compound & symmetry & functional & remark & volume [Å³/atom] & lab value \\
\hline
GaCu2AgTe4 & Amm2 & MACE-MPA-0 (machine-learned potential) & - & 28.7 & - \\
In2Ti6N & P-3m1 & PET-OMat-S (machine-learned potential) & - & 16.4 & - \\
Sc2CuAg3Al6 & P-6m2 & r2SCAN & - & 17.3 & - \\
double perovskite OsScCa2O6 & - & MACE-MPA-0+D3(BJ) (machine-learned potential) & not the ground state & 12.0 & - \\
Al4Pd5Mg & P4/mmm & PBEsol & - & 14.4 & - \\
CaIr2GaSi & P4/nmm & PET-MAD-S 1.6 (machine-learned potential) & - & 17.3 & - \\
Cu2MgSiSSe3 & Cm & r2SCAN & - & 21.0 & - \\
PdPtIn2 & P4/mmm & HSE06 & - & 17.6 & - \\
Mo3TaTi2 & P3m1 & PBEsol & - & 15.8 & - \\
LaLuTa2N4O2 & Fmm2 & r2SCAN & - & 12.6 & - \\
SnAu2BaS4 & I222 & r2SCAN & - & 26.8 & - \\
TlFe2S2 & I4/mmm & PBEsol & - & 16.8 & - \\
AlGaBP3 & P1 & r2SCAN & - & 17.2 & - \\
SrYCuSTe2 & Cmcm & r2SCAN & - & 26.6 & - \\
CuScSeS & Cm & MACE-MPA-0 (machine-learned potential) & - & 19.7 & - \\
Zn6Au8Pd & R-3 & r2SCAN & - & 17.1 & - \\
RhPtGe & F-43m & PBEsol & - & 15.7 & - \\
ZnCd5Se6 & P31m & Stillinger-Weber (force field) & - & 26.8 & - \\
AgPtMn2 & F222 & HISS & - & 16.5 & - \\
Cu2SnSSe2 & Cmc21 & r2SCAN & - & 22.2 & - \\
Co2Ir3 & R-3m & PBEsol & - & 12.8 & - \\
gadolinium copper oxide & I4/mmm & PBEsol & - & 12.5 & volume 12.75 Å³/atom (diffraction) \\
InGa3PBi3 & Amm2 & PET-OMat-S (machine-learned potential) & - & 31.7 & - \\
ordered MgZn0.75Cd0.25LaIn & P-43m & HSE06 & doubtful: the cells may be in different spin or electronic states, so their differences needn't come from the stated change & 25.2 & - \\